Calculated properties

## 6H-Ta₂SrBa₃O₉
SevenNet-0 (machine-learned potential) results
volume: 17.0 Å³ per atom
lab value: volume 16.35 Å³/atom (diffraction)

## BeZn3S4 (P-43m)
PBEsol results
bulk modulus: 84 GPa

## orthorhombic Ag₂SiS₃ (Cmc2₁)
PBEsol results
hole mass (harmonic mean over directions): 0.745 m_e
shear modulus (Hill average): 17.54 GPa
Young's modulus (Hill average): 48.24 GPa
Poisson's ratio (Hill average): 0.375
longitudinal speed of sound in a polycrystal: 4.377 km/s

## trigonal CdAsP (P3m1)
r2SCAN results
lowest optical phonon at the zone centre (negative if imaginary): 89.23 cm⁻¹

## rhombohedral CuGePS (R3m)
PBEsol results
bulk modulus: 88 GPa

## monoclinic PbGeSi₄ (Cm)
PBEsol results
lowest optical phonon at the zone centre (negative if imaginary): 56.09 cm⁻¹
mean lattice thermal conductivity at 300 K: 19.45 W/(m K)
mean lattice thermal conductivity at 300 K with a single isotope of each element: 20.04 W/(m K)

## orthorhombic KCuS (potassium copper sulfide) (Pnma)
PET-OMAD-S (machine-learned potential) results
remark: without LO-TO splitting
highest zone-center phonon frequency: 421 cm⁻¹

## tetragonal RuO₂ (ruthenium dioxide) (P4₂/mnm), strained +1.8% in shear between [110] and [001]
r2SCAN results
mean distance to the nearest neighbour: 1.935 Å
shortest distance from O to its first shell of neighbours: 1.935 Å
longest distance from O to its first shell of neighbours: 1.991 Å